{"formula": "triclinic CsIO2F4", "sg": "P-1", "xc": "HSE06 hybrid DFT", "calculated direct band gap [eV]": 5.10}
{"formula": "Rh2VIn", "sg": "Fm-3m", "xc": "DFT (PBE)", "net magnetization [μB per atom]": 0.45}
{"formula": "trigonal K2Al2Sb2O7", "sg": "P-3m1", "xc": "HSE06 hybrid DFT", "calculated direct band gap [eV]": 4.74}
{"formula": "orthorhombic AgCuB2S4", "sg": "P2221", "xc": "HSEsol", "formation energy [eV per atom]": -0.41}
{"formula": "B2 MnZn", "sg": "Pm-3m", "xc": "r2SCAN meta-GGA", "largest local moment [μ_B]": 3.82, "saturation magnetization [T]": 0.00, "abs(P(E_F)) [%]": 0.0, "FM stabilisation energy against the most favourable competing order [meV per magnetic atom]": -27, "measured": "Mn0.50Zn0.50 (alloy, β1, CsCl type, Pm-3m): ordered moment 3.4 μB (for Mn, canted, total Mn moment, neutron diffraction)"}
{"formula": "tetragonal KLiS", "sg": "P4/nmm", "xc": "r2SCAN+rVV10", "volume per atom [Å³ per atom]": 21.1}
{"formula": "orthorhombic Pd2B", "sg": "Pnnm", "xc": "r2SCAN meta-GGA", "volume per atom [Å³ per atom]": 12.7, "measured": "volume 12.47 Å³/atom (diffraction)"}
{"formula": "rhombohedral Ca2Bi2TeCl5", "sg": "R3m", "xc": "r2SCAN+rVV10", "volumetric mass density [g cm⁻³]": 4.44, "E_coh [eV per atom]": 3.73}
{"formula": "L12 ZrAl3", "sg": "Pm-3m", "xc": "r2SCAN meta-GGA", "volumetric mass density [g cm⁻³]": 4.19, "energy above the convex hull of competing phases [meV atom⁻¹]": 24, "E_coh [eV per atom]": 4.62, "DOS at E_F [per eV per atom]": 0.42, "measured": "ZrAl3 (I4/mmm): density 4.098 g/cm³ (X-ray density)"}
{"formula": "hexagonal Li3NbO4 (lithium orthoniobate)", "sg": "P63/mmc", "xc": "DFT-LDA", "net magnetization [μB per atom]": 0.00}
{"formula": "triclinic K2FeAuBr6", "sg": "P-1", "xc": "r2SCAN+rVV10", "net magnetization [μB per atom]": 0.00}
{"formula": "Li2Mn4CdAs4", "sg": "Pmm2", "xc": "r2SCAN meta-GGA", "largest local moment [μ_B]": 4.01, "saturation magnetization [T]": 0.00, "FM stabilisation energy against the most favourable competing order [meV per magnetic atom]": -415}